First-principles data

| formula | symmetry | experiment | functional | bulk modulus [GPa] |
|---|---|---|---|---|
| Ba2AsTaO6 | P4/mmm | - | MACE-MPA-0 (machine-learned potential) | 117 |
| SiC7 | P-43m | - | DFT-LDA | 362 |
| ScGaAlN3 | P3m1 | - | PET-MAD-S 1.6 (machine-learned potential) | 236 |
| chromium disilicide (CrSi$_2$) | I4/mmm | CrSi2 (P6222): bulk modulus 172 GPa (single crystal) | MACE-MPA-0 (machine-learned potential) | 208 |